* Ti4C3N (R-3m), neutral carbon vacancy (V_C) (site 2 of 2), 32-atom cell: GGA-PBE mean density of states in a window of roughly ±0.4 eV centred on EF 0.278 states/eV per atom
* Li4BaN2 (I4_1/amd), (110) slab, 4.1 Å film: GGA-PBEsol γ_surf 1.24 J/m^2
* δ3-molybdenum mononitride, vanadium replacing molybdenum (site 2 of 2), 1 in 16: PET-OMat-S (machine-learned potential) substitution energy E_sub -1.25 eV
* ordered Cd0.75Zn0.25S0.25Se0.75 (R3m), neutral cadmium vacancy (V_Cd), 32-atom cell, from the pure elements: vdW-DF-cx (remark: doubtful: it includes the strain energy of another functional's geometry) E_f 3.54 eV
* HfGa (P-6m2): GGA-PBE cell volume per atom 19.6 Å^3/atom [measured: HfGa (Pbcm): volume 18.35 Å³/atom (diffraction)]
* NaAgClBr (R3m), (11-20) slab, 4.1 Å film: HSE06@PBE computed E_gap 3.99 eV
* M'-YTaO4 (P2/c), neutral Ta interstitial, 24-atom cell: HSE06@PBE computed maximum gap around the Fermi energy 3.507 eV, computed E_LUMO − E_HOMO 0.937 eV, M_tot per cell 0.988 μ_B, maximum local spin moment 0.350 μ_B [measured: YTaO4 (P2/c): optical gap 5.1 eV (at an unstated temperature, from absorption and luminescence, on a powder)]
* alpha-Ga2O3 (R-3c), (0001) surface, 9.1 Å film: PBE+D3 CBM depth below vacuum 4.24 eV [measured: Ga2O3 (C2/m): electron affinity 4 eV]
* HfZrSe2Te2 (P3m1), neutral Zr vacancy, 24-atom cell: PBE+D3(BJ) (remark: doubtful: the cell, or its vacuum, may be too small for this result) mean density of states in a window of roughly ±0.4 eV centred on EF 0.315 states/eV per atom
* InGa2As3 (Imm2), (100) slab, 4.1 Å film: GGA-PBE γ_surf 0.40 J/m^2
* SrPtIn2 (Cmcm), (001) slab, 4.0 Å film: GGA-PBE mean nearest-neighbour (NN) spacing 2.875 Å, vertical distance between the film's topmost and bottommost nuclei 3.147 Å, minimum atomic pair distance r_min 2.821 Å
* ordered Hf0.8Zr0.2C (C2/m), (110) slab, 9.3 Å film: GGA-PBEsol mean density of states in a window of roughly ±0.2 eV centred on EF 0.243 states/eV per atom
* alpha-cristobalite silicon dioxide (P4_32_12), (001) slab, 12.0 Å film: r²SCAN (remark: doubtful: it includes the strain energy of another functional's geometry) γ_surf 2.26 J/m^2 [measured: SiO2 (amorphous): mean surface energy 0.27 J/m² (surface enthalpy)]
* ScGaBiAlO6 (R3): MACE-MPA-0 (machine-learned potential) c44 61.28 GPa, highest zone-center phonon frequency of the computed cell 661.1 1/cm, formation energy referenced to the R3 phases of ScGa2AlO6 and ScBi2AlO6 -14.56 meV/atom, VRH Poisson's ratio 0.291, aggregate compressional wave velocity VP 5.918 km s⁻¹, transverse acoustic velocity vT in polycrystalline form 3.210 km s⁻¹
* BiSbSeTe2 (P2_1/m), sheet, 3 layers: PBE+D3(BJ) IP 4.90 eV
* yttrium niobate (P2/c), (001) slab, 5.3 Å film: SevenNet-l3i5 (machine-learned potential) γ_surf 0.74 J/m^2
* Ag3Cu3Sn2 (Pmm2), neutral tin vacancy (V_Sn) (site 1 of 2), under -0.75% of biaxial strain in the (100) plane (on the ordered crystal's own axes), 32-atom cell, from the pure elements: SevenNet-l3i5 (machine-learned potential) (remark: doubtful: it relaxed to a cell whose proportions differ from the given one's by over 8%) E_f 0.84 eV
* rock-salt ThN (Fm-3m), (001) surface, 10.2 Å film: GGA-PBEsol E_vac − EF 2.18 eV [measured: ThN (Fm-3m): work function 3.1 eV]
* iron sesquioxide (R-3c): GGA-PBEsol cell parameter a 4.698 Å, unit-cell parameter c 13.19 Å, mass per unit volume 6.312 g/cm3, mean nearest-neighbour (NN) spacing 1.868 Å, minimum atomic pair distance r_min 1.868 Å [measured: Fe2O3 (hematite, R-3c): density 5.26 g/cm³ (from specific gravity)]
* Sr2Hf2Pb2As (Cc): PET-OMAD-S (machine-learned potential) K0 47 GPa
* Co2Pd (P-3m1), gallium replacing cobalt (Ga_Co), under -1% of biaxial strain in the (0001) plane ({111} on the underlying cubic axes), 5.56% Ga: GGA-PBEsol M_tot per cell 30.28 μ_B, maximum local spin moment 1.722 μ_B
* ordered Ga0.2Al0.8P0.8As0.2 (Cm), neutral aluminum vacancy (V_Al) (site 1 of 4), 30-atom cell: mBJ M_tot per cell 3 μ_B, maximum local spin moment 0.332 μ_B
* spinel GeFe2O4: DFT-LDA net magnetic moment μ 1.14 μB/atom
* CoPt2NiSi4 (Pm), iron replacing nickel (Fe_Ni), 1 in 4: r²SCAN cell parameter a 5.305 Å, lattice constant b 3.401 Å, unit-cell parameter c 5.885 Å, mean distance between the dopant and its 10 nearest neighbours 2.512 Å, per-atom volume change ΔV/V0 -0.243 %
* TiMo7 (Cmmm), niobium replacing titanium (Nb_Ti), 1 in 4: MACE-MPA-0 (machine-learned potential) substitution energy E_sub 0.32 eV
* AlN (F-43m), (110) surface, 6.2 Å film: r²SCAN+rVV10 (remark: doubtful: it includes the strain energy of another functional's geometry) γ_surf 2.71 J/m^2
* β-tin(IV) nitride, (0001) slab, 8.6 Å film: r²SCAN IP 5.94 eV [measured: Sn3N4 (Fd-3m): ionisation energy 5.9 eV (film)]
* Zr2TiMoSi8 (P2): AM05 enthalpy of formation -0.66 eV atom⁻¹
* Be3ZnS2Se2 (R3m): GGA-PBEsol wavenumber of the lowest-lying optical phonon at the Brillouin zone centre (negative if imaginary) 59.54 1/cm
* CsI3 (Pnma), Ba substituting for Cs, 25% Ba: revPBE M_tot per cell 1 μ_B, maximum local spin moment 0.202 μ_B
* ordered Zr0.5Ti0.5O2 (I-4m2), (100) slab, 7.8 Å film: PBEsol+U (remark: doubtful: it includes the strain energy of another functional's geometry) γ_surf 0.78 J/m^2
* 2H-aluminium phosphide, (10-10) slab, 13.5 Å film: HSE06@PBE IP 6.15 eV